First-principles data

| Crystal | Space group | Case | Method | Remark | Result | lab value |
|---|---|---|---|---|---|---|
| tetragonal GaRh₃ | I4/mmm | - | optB88-vdW | - | ΔE_f -0.3 eV atom⁻¹ | - |
| tetragonal ScZrS | P4/nmm | - | DFT-PBEsol | - | basal-plane resistivity scaling figure of merit (ρ_0λ) 11.83 10⁻¹⁶ Ω m²; c-axis resistivity–mean free path product 41.85 10⁻¹⁶ Ω m²; Poisson's ratio (Voigt–Reuss–Hill average) 0.285; polycrystalline longitudinal elastic wave velocity v_l 5.468 km s⁻¹; v_t (polycrystal) 3.000 km s⁻¹; Debye temperature from elastic constants 369.6 K | - |
| Ag2SnGeBr6 | R3 | -4.5% uniaxial strain along [0001] | PET-MAD-S 1.6+D3(BJ) (machine-learned potential) | without LO-TO splitting | maximum zone-center phonon frequency (no LO-TO splitting) 190 cm⁻¹ | - |
| YPd2Al | P63/mmc | at 6 GPa | PET-OMAD-S (machine-learned potential) | without LO-TO splitting | maximum zone-center phonon frequency (no LO-TO splitting) 314 cm⁻¹ | - |
| rhombohedral Hg₅SSeTe₃ | R3m | uniaxial strain ε = -1% along [0001] | SevenNet-l3i5 (machine-learned potential) | - | lowest ω_opt(Γ) (< 0 if imaginary) 12.70 cm⁻¹ | - |
| Pb2SnZnTe4 | Pm | - | MACE-MPA-0 (machine-learned potential) | - | Voigt–Reuss–Hill shear modulus 4.97 GPa; VRH-averaged elastic modulus E 13.35 GPa; Poisson's ratio (Voigt–Reuss–Hill average) 0.344; polycrystalline longitudinal elastic wave velocity v_l 1.893 km s⁻¹; v_t (polycrystal) 0.923 km s⁻¹; Debye temperature from elastic constants 90.66 K | - |
| normal spinel magnesium aluminate | - | -2.4% isotropic strain within the (111) plane | DFT-r2SCAN | - | cell length a 7.983 angstrom; crystal density 3.719 g/cc; mean NN distance 1.894 angstrom; shortest Mg–neighbor distance in the first coordination shell 1.904 angstrom; longest Mg bond length in the first coordination shell 1.929 angstrom; out-of-plane strain ε_⊥ for the (111) orientation 1.212 % | unstrained MgAl2O4 (spinel, Fd-3m): a = 8.103 Å, density = 3.58 g/cm³ (transparent ceramic) |
| antiperovskite La₃AlC | - | - | PET-MAD-S 1.6 (machine-learned potential) | - | volume per atom 28 Å³ per atom | - |
| Zr2TaNb5O12 | P1 | - | SevenNet-0 (machine-learned potential) | - | Voigt–Reuss–Hill shear modulus 44.01 GPa; VRH-averaged elastic modulus E 117.6 GPa; highest phonon frequency at q = 0 for the cell used in the calculation 625.1 cm⁻¹; alloy formation enthalpy from the R3̄ parent compounds ZrNb₃O₆ and ZrTa₃O₆ -5.742 meV/atom; Poisson's ratio (Voigt–Reuss–Hill average) 0.336; polycrystalline longitudinal elastic wave velocity v_l 5.508 km s⁻¹ | - |
| cubic Ba₃CaAu | Pm3̄m | - | MACE-MPA-0 (machine-learned potential) | - | polycrystalline longitudinal elastic wave velocity v_l 2.384 km s⁻¹; v_t (polycrystal) 1.283 km s⁻¹; Debye temperature from elastic constants 112.5 K | - |
| cubic Ba₂MnTeO₆ | Fm3̄m | +1.5% isotropic strain within the (001) plane | DFT-PBEsol | not the ground state | volume per atom 14 Å³ per atom | unstrained Ba2MnTeO6 (Fm-3m): volume = 13.91 Å³/atom (diffraction) |
| Al4SbAs3 | P21 | - | HISS | - | theoretical smallest direct gap 1.004 eV | - |
| trigonal SrLaCu₂P₂ | P3̄m1 | - | DFT-PBEsol | - | basal-plane resistivity scaling figure of merit (ρ_0λ) 19.23 10⁻¹⁶ Ω m²; c-axis resistivity–mean free path product 242.6 10⁻¹⁶ Ω m²; Poisson's ratio (Voigt–Reuss–Hill average) 0.231; polycrystalline longitudinal elastic wave velocity v_l 5.335 km s⁻¹; v_t (polycrystal) 3.157 km s⁻¹; Debye temperature from elastic constants 385.5 K | - |
| LiAgAsCl6 | C2 | - | DFT (LDA) | doubtful: the average over energy may be far from the value at the Fermi level itself, and can even change the other way | density of states within about 0.2 eV of the Fermi energy 0.435 states/eV per atom | - |
| rock salt scandium monoselenide | Fm3̄m | - | DFT (LDA) | without LO-TO splitting | maximum zone-center phonon frequency (no LO-TO splitting) 256 cm⁻¹ | - |
| tetragonal Sr₂PtH₄ | I4/mmm | +2% isotropic strain within the (001) plane | DFT-PBEsol | without LO-TO splitting | maximum zone-center phonon frequency (no LO-TO splitting) 1997 cm⁻¹ | - |
| tetragonal SrMgO₂ | P4/nmm | - | DD-PBE0 | - | theoretical band gap 6.0 eV | - |
| cubic V₃TaN | Pm3̄m | - | DFT-PBEsol | - | lowest ω_opt(Γ) (< 0 if imaginary) 174.1 cm⁻¹ | - |
| Ba5AsP7 | Cm | - | WC | doubtful: it includes the strain energy of another functional's geometry | ΔE_f -0.8 eV atom⁻¹ | - |
| orthorhombic LaYRu₂Ge₂Si₄ | Amm2 | - | DFT-r2SCAN | - | volume per atom 18 Å³ per atom | - |
| rhombohedral La₄Hg₃Ga | R3̄m | - | DFT-r2SCAN | - | volume per atom 29 Å³ per atom | - |
| trigonal AuCuGa | P3m1 | - | DFT-PBEsol | - | ΔE_f -0.1 eV atom⁻¹ | - |
| monoclinic Mn₂GaC | C2/m | - | DFT-PBEsol | doubtful: it relaxed to a cell whose proportions differ from the given one's by over 8% | polycrystalline longitudinal elastic wave velocity v_l 6.152 km s⁻¹; v_t (polycrystal) 3.147 km s⁻¹; Debye temperature from elastic constants 476.1 K | - |
| tetragonal CaRhNiSi₂ | I4̄m2 | - | DFT-PBEsol | - | elastic stiffness coefficient c33 198.9 GPa; elastic stiffness coefficient c44 79.11 GPa; Poisson's ratio (Voigt–Reuss–Hill average) 0.284; polycrystalline longitudinal elastic wave velocity v_l 6.147 km s⁻¹; v_t (polycrystal) 3.374 km s⁻¹; Debye temperature from elastic constants 448.5 K | - |
| rhombohedral ScTlS₂ | R3̄m | - | vdW-DF3-opt1 | - | effective mass of electrons 0.90 mₑ | - |
| Ta2Se | P4/nmm | - | r²SCAN+D3(BJ) | - | cell length a 3.363 angstrom; unit cell dimension c 9.926 angstrom; crystal density 13.04 g/cc; mean NN distance 2.716 angstrom; average distance between Ta and its 13 nearest neighbours 2.988 angstrom | a = 3.375, c = 9.832 Å (diffraction) |
| orthorhombic BaZn₂Bi₂ | Fmmm | - | r²SCAN+SOC | - | density of states within about 0.4 eV of the Fermi energy 0.243 states/eV per atom | - |
| ZnTe | F-43m | +2.4% uniaxial strain along [110] | RS-DDH | - | theoretical band gap 1.9 eV | unstrained ZnTe (cubic, F-43m): band gap = 2.26 eV (300 K) |
| cubic SrCaPtCu | F4̄3m | - | DFT-PBEsol | - | Debye temperature from elastic constants 210.1 K | - |
| tetragonal HfPt₂Si₂ | I4/mmm | - | DFT-r2SCAN | - | ΔE_f -0.8 eV atom⁻¹ | - |
| YIr2Ga2 | I4/mmm | - | DFT-r2SCAN | - | density of states within about 0.2 eV of the Fermi energy 0.407 states/eV per atom | - |
| t-zirconium dioxide | - | external pressure of 10 GPa | DFT-r2SCAN | - | cell length a 3.559 angstrom; unit cell dimension c 5.108 angstrom; crystal density 6.326 g/cc; mean NN distance 2.074 angstrom; shortest O–neighbor distance in the first coordination shell 2.074 angstrom; longest O bond length in the first coordination shell 2.074 angstrom | ZrO2 (P42/nmc) at ambient pressure: a = 3.592, c = 5.179 Å (diffraction); ZrO2 (tetragonal, P42/nmc) at ambient pressure: density = 6.1 g/cm³ |